GGA-PBEsol run on BST 50/50 (P4/mmm) finished: atomic volume = 12 Å³/atom
PET-OMat-S (machine-learned potential) run on Zr2GeSi3 (C2) finished: atomic volume = 17 Å³/atom
rigid-ion Morse (force field) run on Ba2TiSnO6 (P4mm), +1% (001) biaxial strain (remark: doubtful) finished: atomic volume = 14 Å³/atom
GGA-PBEsol run on BaTiS3 (P3m1) finished: atomic volume = 23 Å³/atom [measured: BaTiS3 (P63/mmc): volume = 22.92 Å³/atom (diffraction)]
GGA-PBEsol run on SnSi3O8 (C2/m), uniaxially strained by -2% along [010] finished: atomic volume = 9 Å³/atom
rVV10 run on Sn3CdO4 (P4mm) finished: atomic volume = 19 Å³/atom
GGA-PBEsol run on IrRhCo2 (Cm), uniaxially strained by -2% along [010] finished: atomic volume = 12 Å³/atom
GFN1-xTB (tight binding) run on 3R-MoSSe (R3m) (remark: doubtful: it relaxed to a cell whose proportions differ from the given one's by over 8%) finished: atomic volume = 19 Å³/atom
r²SCAN run on KHgCl3 (Pm-3m), at 0.5 GPa finished: atomic volume = 29 Å³/atom
SevenNet-l3i5 (machine-learned potential) run on AlN (F-43m) finished: atomic volume = 11 Å³/atom [measured: AlN (P63mc): volume = 10.43 Å³/atom (diffraction)]
GGA-PBE run on Cd3SeTe2 (P3m1), uniaxially strained by -0.5% along [1-100] finished: atomic volume = 34 Å³/atom
GGA-PBE run on DyFe8NiSi2 (I4_1/amd) finished: atomic volume = 13 Å³/atom